Calculated properties

Experimentally, CrSi2 (P6222) has a volume of 12.02 Å³/atom (diffraction). At the SCAN level, C40 chromium disilicide shows a volume of 12 Å³ per atom.